Calculations on CoCrO3 (R-3) with PBE yield a calculated least direct gap of 0.68 eV.
Calculations on monoclinic SrCu(SeO$_{3}$)$_{2}$ (C2/c) with r2SCAN yield a volume of 15.3 Å³/atom. Experiment gives SrCu(SeO3)2 (C2/c) a volume of 15.26 Å³/atom (diffraction).
With r²SCAN+rVV10, we obtain for AgTcCl6 (Pc) a largest atomic moment of 1.77 μB, a magnetisation of 0.13 T, a size of the spin polarisation at Fermi level of 100 % and a lead of parallel spins over the best other order of 17.4 meV per magnetic atom.
With an independent-particle absorption spectrum (r²SCAN, shifted to HSE06's gap), we obtain for monoclinic CuPSe$_{4}$ (C2/c) (gap: HSE06, wavelength: 589, thickness: 500) a calculated height of the onset of absorption above the band gap of 0.08 eV, a spread of the onset of absorption between polarisations of 0.10 eV, an absorption coefficient at 589 nm of 30.43 per μm, a limiting solar efficiency of a film 500 nm thick of 30.2 %, a refractive index at 589 nm of 3.49 and a birefringence at 589 nm of 2.074.